DFT results

DFT-PBEsol gives KTlAl2F8 (Cmmm) (biaxially strained by +2% in the (001) plane, cell otherwise fixed) a theoretical band gap of 5.03 eV. PET-MAD-S 1.6 (machine-learned potential) predicts that ordered Ge0.2Si0.8C (I-4m2) has a bulk modulus of 201 GPa. PET-OMAD-S (machine-learned potential) predicts that TaVN2 (P-6) has a formation energy of -1.19 eV/atom. MACE-MPA-0 (machine-learned potential) predicts that MnFePd (Fmm2) has a shear modulus (Hill average) of 52.45 GPa, a Young's modulus (Hill average) of 135.9 GPa, a highest zone-centre vibration of the computed cell of 199.5 cm⁻¹, a Poisson's ratio (Hill average) of 0.296, a longitudinal speed of sound in a polycrystal of 4.553 km/s and a transverse speed of sound in a polycrystal of 2.451 km/s. In the lab, TiRh (phase not stated) shows a formation enthalpy of -143 kJ/mol (calorimetry at 1400 K, high-temperature mixing calorimetry). DFT-PBEsol gives TiRh (R-3m) a formation energy of -0.48 eV/atom. vdW-DF predicts that Sn6S (P-31c) (ε_biax = -0.5% in the (0001) plane) has a density of states within about 0.4 eV of the Fermi level of 0.502 states/eV per atom. r²SCAN+rVV10 predicts that ordered SnS1.5Se0.5 (Pm) (remark: doubtful: it includes the strain energy of another functional's geometry) has an energy relative to the P21/m order of 1.374 meV/atom. DFT-PBE predicts that LaBeSbO (P4/nmm) (remark: doubtful: the cell is unstable against strain in DFT) has an elastic constant C11 of 149.8 GPa, an elastic constant C12 of 32.81 GPa, an elastic constant C13 of 39.85 GPa, an elastic constant C33 of 82.96 GPa and an elastic constant C44 of -26.72 GPa. MACE-MPA-0 (machine-learned potential) predicts that NaH2PO3Te (Cm) (remark: doubtful: it relaxed to a cell whose proportions differ from the given one's by over 8%) has a shear modulus (Hill average) of 11.45 GPa, a Young's modulus (Hill average) of 28.71 GPa, a Poisson's ratio (Hill average) of 0.254, a longitudinal speed of sound in a polycrystal of 3.445 km/s, a transverse speed of sound in a polycrystal of 1.979 km/s and an elastic Debye temperature of 257.4 K. DFT-r2SCAN predicts that ordered Si0.5Ge2.5N4 (Cc) (ε_biax = -2.4% in the (001) plane) (remark: doubtful) has a hole mass (harmonic mean over directions) of 1.795 m_e. Experimentally, RuTa (Pm-3m) has a volume of 16.19 Å³/atom (diffraction). MACE-MPA-0 (machine-learned potential) predicts that B2 RuTa has a volume of 15.9 Å³/atom. PET-OMat-S (machine-learned potential) predicts that LaMnCrGe2 (I-4m2) (remark: not the ground state) has a shear modulus (Hill average) of 52.61 GPa, a Young's modulus (Hill average) of 128.4 GPa, an elastic constant C11 of 130.3 GPa, an elastic constant C12 of 41.67 GPa, an elastic constant C13 of 55.29 GPa and an elastic constant C33 of 124.4 GPa.